Computed values

CaCuH3 [Pm-3m, no. 221] was studied in isotropic Eliashberg theory in r2SCAN, where its T_c (iso. Eliashberg, r2SCAN) equals 0.0 K. Within isotropic Eliashberg theory in r2SCAN, PdAg2 [I4/mmm, no. 139] is found to have a T_c (iso. Eliashberg, r2SCAN) of 0.0 K. Within isotropic Eliashberg theory in r2SCAN, Li5MgSi2 [P-4m2, no. 115] is found to have a T_c (iso. Eliashberg, r2SCAN) of 0.0 K. Within isotropic Eliashberg theory in r2SCAN, YPtSi3 [I4mm, no. 107] is found to have a T_c (iso. Eliashberg, r2SCAN) of 5.4 K. Within isotropic Eliashberg theory in r2SCAN, Cu2P [Fm-3m] is found to have a T_c (iso. Eliashberg, r2SCAN) of 0.0 K. Within isotropic Eliashberg theory in r2SCAN, Li7In [Fm-3m, no. 225] is found to have a T_c (iso. Eliashberg, r2SCAN) of 1.3 K. Pd3Cd [I4/mmm, no. 139] was studied in isotropic Eliashberg theory in r2SCAN, where its T_c (iso. Eliashberg, r2SCAN) equals 0.0 K. Within isotropic Eliashberg theory in r2SCAN, PdIn2Te3 [P-3m1, no. 164] is found to have a T_c (iso. Eliashberg, r2SCAN) of 3.7 K. C15 CaAl2 [Fd-3m, no. 227] was studied in isotropic Eliashberg theory in r2SCAN, where its T_c (iso. Eliashberg, r2SCAN) equals 0.0 K. Within isotropic Eliashberg theory in r2SCAN, Mo2CuBe3 [R-3m, no. 166] is found to have a T_c (iso. Eliashberg, r2SCAN) of 0.6 K. Measurements on Nb3Sn (Pm-3n) find a superconducting temperature of 18.1 K (beta-W type). Within isotropic Eliashberg theory in r2SCAN, A15 niobium-three-tin is found to have a T_c (iso. Eliashberg, r2SCAN) of 22.3 K. ZrBeB [Pmma, no. 51] was studied in isotropic Eliashberg theory in r2SCAN, where its T_c (iso. Eliashberg, r2SCAN) equals 0.0 K. Within isotropic Eliashberg theory in r2SCAN, IrPtP [F-43m] is found to have a T_c (iso. Eliashberg, r2SCAN) of 7.6 K. Experiment gives ScGe2 (Cmcm) a superconducting temperature of 1.3 K. ScGe2 (scandium digermanide) [Cmcm, no. 63] was studied in isotropic Eliashberg theory in r2SCAN, where its T_c (iso. Eliashberg, r2SCAN) equals 1.2 K. Re2OsSi2 [I4/mmm] was studied in isotropic Eliashberg theory in r2SCAN, where its T_c (iso. Eliashberg, r2SCAN) equals 0.4 K. As measured, La3Al (Pm-3m) has a superconducting temperature of 6.06 K (roughly, by heat capacity, on a single crystal). Within isotropic Eliashberg theory in r2SCAN, La3Al [Pm-3m, no. 221] is found to have a T_c (iso. Eliashberg, r2SCAN) of 16.0 K. Nb3B4 [Immm, no. 71] was studied in isotropic Eliashberg theory in r2SCAN, where its T_c (iso. Eliashberg, r2SCAN) equals 0.2 K. IrHg4 [Im-3m, no. 229] was studied in isotropic Eliashberg theory in r2SCAN, where its T_c (iso. Eliashberg, r2SCAN) equals 0.7 K. Within isotropic Eliashberg theory in r2SCAN, Pt3Ga [P4/mbm, no. 127] is found to have a T_c (iso. Eliashberg, r2SCAN) of 0.1 K. LiSr2RhH6 [Fm-3m, no. 225] was studied in isotropic Eliashberg theory in r2SCAN, where its T_c (iso. Eliashberg, r2SCAN) equals 2.0 K. Within isotropic Eliashberg theory in r2SCAN, Pt2PbBi [P-6m2, no. 187] is found to have a T_c (iso. Eliashberg, r2SCAN) of 0.6 K. Within isotropic Eliashberg theory in r2SCAN, LaCuAl4Si2 [P4/mmm, no. 123] is found to have a T_c (iso. Eliashberg, r2SCAN) of 1.9 K. Within isotropic Eliashberg theory in r2SCAN, Mg3GaN [Pm-3m, no. 221] is found to have a T_c (iso. Eliashberg, r2SCAN) of 0.0 K. Within isotropic Eliashberg theory in r2SCAN, RuZn [P4/nmm, no. 129] is found to have a T_c (iso. Eliashberg, r2SCAN) of 0.1 K.